DFT results

lithium hydroxide in Ama2, orthorhombic / N12 / V/N 7.6 Å3/atom; vs expt.: LiOH (P4/nmm): volume = 9.08 Å³/atom (diffraction)
HgMg4O5 in C2/m, monoclinic / GGA-PBEsol / directionally averaged hole effective mass (harmonic mean) 2.370 m_0 / VRH shear modulus G 72.29 GPa / VRH Young's modulus 186.6 GPa / polycrystalline Poisson's ratio ν (Hill average) 0.291 / polycrystalline longitudinal elastic wave velocity vl 6.384 km s⁻¹
MgBeSe2 in I-42d / SG4 / directionally averaged hole effective mass (harmonic mean) 0.447 m_0 / VRH shear modulus G 25.96 GPa / VRH Young's modulus 68.34 GPa / single-crystal elastic constant C11 94.38 GPa / single-crystal elastic constant C12 48.99 GPa / single-crystal elastic constant C13 51.88 GPa
AsBa2Li2P in P-6m2, hexagonal / r²SCAN / directionally averaged hole effective mass (harmonic mean) 0.381 m_0
In2Ga3P3Se3 in Pmm2 / SCAN+rVV10 / theoretical min. direct gap 0.756 eV
Mg3STe3Zn in R3m, rhombohedral / B3LYP / theoretical min. direct gap 2.797 eV
H6OsSr2 in Fm-3m, cubic / r2SCAN+D3(BJ)-ATM / highest Γ-point phonon frequency of the simulation cell 1915 1/cm
BaBi2HfO8 in C2/m, monoclinic / r²SCAN (remark: doubtful) / directionally averaged hole effective mass (harmonic mean) 2.371 m_0
AuCa2Co3 in R-3m, rhombohedral / CHGNet 0.3.0 (machine-learned potential) (remark: without LO-TO splitting) / highest-frequency Γ mode without LO–TO splitting 213 1/cm
Cl4Cu2Zn in P-42m, tetragonal / HSE / formation energy -0.94 eV atom⁻¹
rock-salt CaTe in Fm-3m / r²SCAN / theoretical bandgap energy 1.96 eV; vs expt.: optical gap = 4.1 eV
TaAu5 in P-62m / PET-MAD-S 1.6 (machine-learned potential) / V/N 17.4 Å3/atom